formula & symmetry & system & method & remark & result & experiment \\
\hline
trigonal ordered Cs0.5K0.5ZnP & P-3m1, trigonal & - & HSEsol & - & calculated band gap 1.23 eV & - \\
Ti2CuB2 & P4/mbm & - & optB86b-vdW & - & formation energy -0.60 eV/atom & - \\
NbSO & Pm & - & HSE06+D3(BJ) & doubtful: the cell and its end members may not have kept one structure & energy of mixing from NbO2 and NbS2 in the R3m structure 19.51 meV/atom & - \\
orthorhombic LaGe5 & Immm, orthorhombic & - & PET-OMat-S (machine-learned potential) & - & volume 21.6 Å³/atom & - \\
tetragonal CdSnZn2Te4 & I-4, tetragonal & uniaxial [001] strain of -1.5% & r2SCANh & - & calculated band gap 0.98 eV & - \\
A15 V3Sb & - & - & HISS & - & volume 14.3 Å³/atom & volume = 14.71 Å³/atom (diffraction) \\
monoclinic Na2ScPS4 & P2/m, monoclinic & - & r2SCAN+D3(BJ)-ATM & - & hole mass (harmonic mean over directions) 0.398 m_e & - \\
beta-MoSi2 & - & sheared by +1.8% between the [1-100] and [0001] axes & DFT-PBEsol & - & lowest optical phonon at the zone centre (negative if imaginary) 193.2 cm⁻¹ & - \\
hexagonal YLiGa & P63/mmc, hexagonal & pressure: 4 GPa & DFT-PBEsol & - & calculated band gap 0.00 eV & - \\
wurtzite AlN & P63mc, hexagonal & - & HSE06+BSE & - & refractive index at 589 nm with excitons 2.149 & refractive index = 2.1 (infrared) \\
monoclinic La2Al2S & C2/m, monoclinic & - & HISS & - & density of states within about 0.4 eV of the Fermi level 0.288 states/eV per atom & - \\
tetragonal ordered Ca0.5Sr1.5Zn & P4mm, tetragonal & - & optB88-vdW & - & formation energy -0.21 eV/atom & - \\
CdHgS2 & P3m1 & 4 + 4 superlattice & DFT-r2SCAN & - & mean lattice thermal conductivity at 300 K 1.508 W/(m K); lattice thermal conductivity across the c axis at 300 K 1.816 W/(m K); mean lattice thermal conductivity at 300 K with a single isotope of each element 1.538 W/(m K) & - \\
trigonal BaTiP2S8 & P-3, trigonal & biaxial ε∥ = +1.5%, (0001) plane & DFT-r2SCAN & - & lowest optical phonon at the zone centre (negative if imaginary) 49.92 cm⁻¹ & - \\
chalcopyrite CdSnAs2 & - & biaxial ε∥ = +0.8%, (110) plane & DFT-PBEsol & - & lattice constant a 6.109 Å; lattice constant c 12.10 Å; density 5.604 g/cm³; mean distance to the nearest neighbour 2.631 Å; shortest distance from As to its first shell of neighbours 2.629 Å; longest distance from As to its first shell of neighbours 2.645 Å & unstrained CdSnAs2 (chalcopyrite, I-42d): a = 6.094, c = 11.918 Å (x-ray diffraction), density = 5.72 g/cm³ \\
hexagonal Au5Al & P-62m, hexagonal & - & DFT-r2SCAN & - & volume 17.0 Å³/atom & - \\